First-principles data

[AM05] CsCl-type LuAu: cell volume per atom = 21.0 Å³ per atom [lab value: volume = 21.35 Å³/atom (diffraction)]
[GGA-PBEsol] trigonal Ca6Bi3Br2Cl (space group P31m, no. 157): cell volume per atom = 35.5 Å³ per atom
[DFT-LDA] monoclinic Cs2SnPbCl3Br3 (space group Pm, no. 6): cell volume per atom = 33.8 Å³ per atom
[PBE+U] GdFe4Ga8 (space group I4/mmm): cell volume per atom = 14.9 Å³ per atom
[GGA-PBE] trigonal CoAuCu2Sn4 (space group P3m1, no. 156), under 4.5 GPa: cell volume per atom = 18.8 Å³ per atom
[DFT-LDA] rock-salt ScN (space group Fm-3m): cell volume per atom = 10.9 Å³ per atom [lab value: volume = 10.94 Å³/atom (diffraction)]
[GGA-PBEsol] tetragonal NaCs3BrICl2 (space group P4/mmm, no. 123): cell volume per atom = 43.2 Å³ per atom
[SevenNet-l3i5 (machine-learned potential)] orthorhombic TaNb2P3 (space group Amm2, no. 38): cell volume per atom = 16.0 Å³ per atom